{"formula": "ZrTiSe₃Te", "sg": "Pm, no. 6", "case": "neutral V_Se (site 2 of 3), 24-atom supercell, elemental reference states", "xc": "LDA", "remark": "doubtful: it includes the strain energy of another functional's geometry", "formation energy [eV]": 2.17}
{"formula": "SnGe4STe4", "sg": "R3m", "case": "(11-20) surface, 8.4 Å film", "xc": "r²SCAN", "remark": "doubtful: it includes the strain energy of another functional's geometry", "surface energy [J/m2]": 0.21}
{"formula": "C54 TiGe₂", "xc": "SevenNet-0 (machine-learned potential)", "volume [Å³/atom]": 16.2, "observed": "volume 15.97 Å³/atom (diffraction)"}
{"formula": "TaC", "sg": "F4̄3m, no. 216", "case": "(110) slab, 11.8 Å thick film", "xc": "LDA", "surface energy [J/m2]": 2.61, "observed": "TaC (phase not stated): mean surface energy 1.29 J/m² (1373 K)"}